Compound; Symmetry; System; experiment; Theory; Calculated band gap [eV]
covellite CuS; No. 194; at the r2SCAN geometry; -; HISS; 0.00
CaB4O7; No. 14; -; -; PBE+D3; 5.80
Gd(NO3)(OH)2; No. 4; r2SCAN+rVV10 optimized structure; -; LC-ωPBE; 11.37
half-Heusler ZrNiSn; No. 216; -; band gap 0.5 eV (half-Heusler, single crystal, angle-resolved photoemission spectroscopy); HSE06+D3; 0.63